First-principles data

Compound  Space group  Case  experiment  Theory  Remark  Result
WS2  -  neutral W vacancy in a sheet, 36-atom cell  -  LDA  -  ionization energy 5.79 eV
SnHf2S6  C2/m, no. 12  -  -  HSE06@PBE  -  computed band gap 1.56 eV
VTi2CN2  P3m1, no. 156  -  -  LDA  -  density of states within about 0.4 eV of the Fermi level 0.449 states/eV per atom
YGdSb2  R-3m, no. 166  neutral point defect V_Y, 28 atoms per supercell  -  PBE  -  mean outward shift of the defect site's first shell of neighbours -0.014 Å; largest shift of a host atom 0.035 Å
GaAl4P5  I-4  (100) surface, 13.0 Å film  -  MS2  -  ionization energy 5.74 eV
beta-gallium selenide  P6_3/mmc, no. 194  nanosheet, layer number N = 1  bulk GaSe (P63/mmc): smallest direct gap = 1.97 eV (powder, diffuse reflectance)  HSE06@PBE  -  computed smallest direct gap 2.939 eV
HgCdSeTe  P3m1, no. 156  (11-20) surface plane, 9.1 Å thin film  -  PBEsol+D3(BJ)  -  ionization energy 5.37 eV
V (vanadium)  Im-3m, no. 229  (110) surface plane, 8.5 Å thin film  -  WC  -  density of states within about 0.2 eV of the Fermi level 1.632 states/eV per atom
Pd2Si (palladium silicide)  P31m, no. 157  neutral point defect Pd_Si (site 2 of 2), 27 atoms per supercell  -  PBE  -  density of states within about 0.4 eV of the Fermi level 0.401 states/eV per atom
SnPb2O3  P2_1/m, no. 11  -  -  HSE06@PBE  -  computed band gap 1.04 eV
Si2GeSn  P-4m2, no. 115  point defect Mg_Sn, doped with 12.5% magnesium and biaxially strained by +2% in the (001) plane  -  revPBE  doubtful: a missing or small moment may come from starting with too little spin, or none  net spin moment of the cell 0.000 μB; largest spin moment on one atom 0.000 μB
InNa  Pm-3m, no. 221  (110) surface plane, 16.1 Å thin film  -  PET-OMAD-S (machine-learned potential)  -  surface energy 0.11 J/m2
hcp lithium  P6_3/mmc, no. 194  (0001) surface plane, 12.7 Å thin film  -  RPBE  -  surface energy 0.54 J/m2
baddeleyite-type NbNO  P2_1/c, no. 14  (001) surface plane, 5.1 Å thin film  NbNO (P21/c): band gap = 2.1 eV (film)  PBE0@PBE  -  computed band gap 3.76 eV
CdCl2-type nickel iodide  -  nanosheet, 3-layer  -  rev-vdW-DF2  not the ground state  work function 5.27 eV
Janus PtSSe  -  nanosheet, layer number N = 1  -  LDA  doubtful: it includes the strain energy of another functional's geometry  energy of formation -0.37 eV/atom
NaCl-type barium sulfide  -  (110) surface plane, 6.7 Å thin film  bulk BaS (NaCl structure, Fm-3m): smallest direct gap = 3.94 eV (2 K, at X)  GLLB-SC  -  computed smallest direct gap 3.733 eV
Ta3Zr2  R-3m, no. 166  -  -  RPBE  doubtful: it includes the strain energy of another functional's geometry  energy of formation 0.16 eV/atom
ZnCd2SeSTe  Pmm2, no. 25  point defect Sb_S (next to 2 Cd and 2 Zn), 1 out of 4  -  PBE  -  lattice constant a 4.330 Å; lattice constant b 4.351 Å; lattice constant c 18.62 Å; mean distance from the doped site to its 4 nearest neighbours 2.721 Å; change in volume per atom 2.796 %
AgCuAl2  Pmmm  (110) surface, 10.2 Å film  -  PBEsol  -  mean distance to the nearest neighbour 2.594 Å; distance between the film's outermost nuclei 8.414 Å; shortest distance between two atoms 2.494 Å
In2AlSb2As  P3m1  (11-20) surface, 8.9 Å film  -  r2SCAN+rVV10  doubtful: it includes the strain energy of another functional's geometry  surface energy 0.60 J/m2
NiCoSi4  R-3m, no. 166  (11-20) surface plane, 7.5 Å thin film  -  WC  doubtful: it includes the strain energy of another functional's geometry  surface energy 1.73 J/m2
fluorite-type PtAl2  Fm-3m  -  -  r2SCAN  -  density of states within about 0.4 eV of the Fermi level 0.375 states/eV per atom
ZnAg6Mg  P4/mmm, no. 123  neutral point defect Mg_i, 32-atom host supercell, chemical potentials taken from the elemental phases  -  PBEsol  -  defect formation energy 1.38 eV